According to a Pourbaix diagram (r2SCAN, with tabulated energies of ions and oxides), Chevrel-phase Mo₆PbSe₆S₂ has a dissolved plus gaseous atom fraction on an O- and H-free basis (pH = 0, E = 0 V) of 20 %, a volume ratio of oxygen-containing solid products to the parent phase at pH 0 and 0 V of 0.0 and a Pourbaix decomposition energy at pH 0 and 0 V of 0.24 eV/atom.
At the a Pourbaix diagram (r2SCAN, with tabulated energies of ions and oxides) level, monoclinic NiTeS in C2/m, no. 12 shows a dissolved plus gaseous atom fraction on an O- and H-free basis (pH = 0, E = 0 V) of 67 %, a volume ratio of oxygen-containing solid products to the parent phase at pH 0 and 0 V of 0.0 and a Pourbaix decomposition energy at pH 0 and 0 V of 0.25 eV/atom.
According to a Pourbaix diagram (r2SCAN+rVV10, with tabulated energies of ions and oxides), rhombohedral Mo₃TeSe₃ in R3̄, no. 148 has a dissolved plus gaseous atom fraction on an O- and H-free basis (pH = 0, E = 0 V) of 21 % and a volume ratio of oxygen-containing solid products to the parent phase at pH 0 and 0 V of 0.0.
According to a Pourbaix diagram (r2SCAN+rVV10, with tabulated energies of ions and oxides), hexagonal TlMo₃S₃ (thallium molybdenum sulfide) in P6₃/m, no. 176 has a dissolved plus gaseous atom fraction on an O- and H-free basis (pH = 0, E = 0 V) of 36 %, a volume ratio of oxygen-containing solid products to the parent phase at pH 0 and 0 V of 0.0 and a Pourbaix decomposition energy at pH 0 and 0 V of 0.43 eV/atom.